Task: estimate the HSE12s result for CoPtCuAl5(110) surface (No. 99) (8.0 Å film).
Answer: calculated band gap 0.00 eV

Task: estimate the r2SCAN+rVV10 result for Cr substituting for Nb in 2H-NbSe2 (P63/mmc) (1 in 8) (remark: doubtful: the cells may be in different spin or electronic states, so their differences needn't come from the stated change).
Answer: average DOS within approximately ±0.4 eV of the Fermi level 0.333 states/eV per atom, spin polarization near the Fermi level -40.47 % and M_tot per cell 6.228 μB

Q: What does vdW-DF3-opt2 give for ordered Hg0.6Zn0.4Te(100) surface (No. 5) (5.0 Å film)?
A: The ionization potential (IP) is 5.19 eV.

Q: What does MACE-MPA-0 (machine-learned potential) give for Fe_Os in OsClBr3 (No. 9) (1 in 6) (remark: doubtful: it includes the strain energy of another functional's geometry)?
A: The substitutional energy is -1.24 eV.

Q: What does r2SCAN give for Ca4Au5In(110) surface (No. 123) (5.0 Å film)?
A: The work function φ is 2.93 eV.

Q: What does HSE12 give for a (001) film of ZnWO4 (about 8 Å thick ({101} on the underlying tetragonal axes))?
A: The calculated minimum direct band gap is 4.035 eV.

Task: estimate the r2SCAN result for Pt_Sn in chalcopyrite ZnSnAs2 (No. 122) (1 in 8) (remark: doubtful).
Answer: substitutional energy 1.11 eV

Q: What does r2SCAN+D3(BJ) give for Si_As in As2Te3 (No. 2) (1 in 18)?
A: The substitutional energy is 0.30 eV.

Task: estimate the PBEsol result for the (010) surface of TaNbAsP (Cm) (8.4 Å film).
Answer: work function φ 4.58 eV

Task: estimate the MACE-MPA-0 (machine-learned potential) result for NiAl (No. 198).
Answer: V/N 12.3 Å^3/atom
Measurements on NiAl (Pm-3m) find a volume of 11.96 Å³/atom (diffraction).

Q: What does LDA give for AgCu2PSe4(100) surface (No. 121) (14.3 Å film)?
A: The ionization potential (IP) is 5.37 eV.

Task: estimate the r2SCAN result for F substituting for O in NiC4N2H8O4 (C2/m) (1 in 8) (remark: doubtful: it includes the strain energy of another functional's geometry).
Answer: substitutional energy 1.19 eV